PBEsol run on Hg4SiGe3 [Pmm2] finished: calculated energy gap = 0.00 eV
revTPSS run on luzonite (Cu₃AsS₄), pressure: 4.5 GPa (remark: doubtful: the gap is so narrow that the bands may be crossed or inverted) finished: calculated minimum direct energy gap = 0.172 eV [expt.: Cu3AsS4 (I-42m) at ambient pressure: band gap 1.2 eV]
PBEsol run on SrTaSbO6 [P312] finished: volume = 14.5 A^3/atom
r²SCAN run on Pt₃Pb₇ [#229] finished: density of states within about 0.4 eV of the Fermi energy = 0.475 states/eV per atom
r²SCAN run on HgSnSe [#156] finished: E_form = -0.23 eV per atom
mBEEF run on Sr3CaS4 [P4/mmm] finished: volume = 27.0 A^3/atom
r²SCAN run on Ta₄Ru₂NiAl₉ [#99] finished: second-order elastic constant C33 = 212.2 GPa, second-order elastic constant C44 = 94.63 GPa, Poisson's ratio (Hill) = 0.314, longitudinal acoustic velocity (polycrystalline average) = 5.573 km s⁻¹, vt (polycrystal) = 2.903 km s⁻¹, ΘD (elastic) = 391.1 K
r²SCAN run on sodium chromite [#12], using the InCrO₂ cell parameters finished: calculated energy gap = 0.17 eV